With PBE+D3(BJ), we obtain for PtS₂ (platinum disulfide) (Pa3̄, no. 205) a volume of 17 Å³ per atom. Measurements on PtS2 (P-3m1) find a volume of 18.26 Å³/atom (diffraction).

With DFT-PBEsol, we obtain for ScZrCu₂ intermetallic (Pm, no. 6) a volume of 17 Å³ per atom.

Calculations on In₂AlAs₃ (indium aluminum arsenide) (I4̄m2, no. 119) (-3.6% (110) biaxial strain) with DFT-PBE yield a volume of 26 Å³ per atom.

With PBE+D3(BJ), we obtain for Na2O (Pn-3m) (at 2 GPa) a volume of 20 Å³ per atom. In experiments on Na2O (Fm-3m) at ambient pressure, the volume is 14.25 Å³/atom (diffraction).

With Stillinger-Weber (force field), we obtain for Hg₃SSeTe (P3m1, no. 156) a volume of 29 Å³ per atom.

Calculations on AuIn2Sn2 (Aea2) with MACE-MPA-0 (machine-learned potential) yield a volume of 26 Å³ per atom.

With PBEsol+D3, we obtain for Si₂GeO₆ (C222, no. 21) (+1% strain applied along the [100] axis) a volume of 15 Å³ per atom.

With GFN1-xTB (tight binding), we obtain for WZ aluminum arsenide (-3% (101̄0) biaxial strain) a volume of 21 Å³ per atom. Experiment gives unstrained AlAs (F-43m) a volume of 22.67 Å³/atom (diffraction).

Calculations on Nb₃WSi₂ (niobium tungsten silicide) (C2, no. 5) with DFT-PBE yield a volume of 16 Å³ per atom.

Calculations on CdInAlO₄ (cadmium indium aluminum oxide) (Imma, no. 74) (+1.5% (001) biaxial strain) with DFT-PBE yield a volume of 13 Å³ per atom.

Calculations on MgAg (R-3m) (-1.5% biaxial strain in the (0001) plane) with r²SCAN+D4 yield a volume of 18 Å³ per atom. Measurements on unstrained MgAg (Pm-3m) find a volume of 18.00 Å³/atom (diffraction).

Calculations on PdSe2 (Pa-3) with PW91 yield a volume of 21 Å³ per atom. When PdSe2 (Pbca) is measured, the volume is 21.20 Å³/atom (diffraction).

Calculations on GaBP₂ (P3m1, no. 156) (+1.6% (0001) biaxial strain) with DFT-PBEsol yield a volume of 16 Å³ per atom.

Calculations on Hf₃Al₃C₅ (hafnium aluminum carbide) (P6₃/mmc, no. 194) (-1% (0001) biaxial strain) with DFT-r2SCAN yield a volume of 12 Å³ per atom.

Calculations on Gd2Ti2O7 (Fd-3m) with PBE+U yield a volume of 12 Å³ per atom.

With GFN1-xTB (tight binding), we obtain for NbMo₃Se₈ (niobium molybdenum selenide) (Pmm2, no. 25) (-2.25% (001) biaxial strain) (remark: doubtful: it relaxed to a cell whose proportions differ from the given one's by over 8%) a volume of 19 Å³ per atom.